Calculated properties

* ordered Nb0.5Ta0.5W2 (Cmmm): PET-OMAD-S (machine-learned potential) atomic volume 16.3 Å3/atom
* K2CaSn2S4 (C2/m), ε_biax = +1.2% in the (100) plane: r2SCAN min. optical phonon freq. at Γ (imag. as negative) 42.90 1/cm
* CdO (R3m): PBEsol (remark: without LO-TO splitting) top zone-centre optical mode 447 1/cm; vs experiment: CdO (rocksalt, Fm-3m): highest zone-centre phonon = 262 cm⁻¹ (infrared measurements)
* Rb4GaBr5 (I4): LAK hole effective mass mh* harmonically averaged over directions 1.865 mₑ
* ordered HfSi0.5Ge0.5O4 (I-4m2): HSE06 (remark: without LO-TO splitting) top zone-centre optical mode 993 1/cm
* TaW2Mo (Immm): r2SCAN (remark: without LO-TO splitting) top zone-centre optical mode 254 1/cm
* Zr4NiSn (I422): WC DOS within ~0.2 eV of EF 1.232 states/eV per atom
* NaH4WNS4 (I-4): rVV10 formation enthalpy -0.61 eV/atom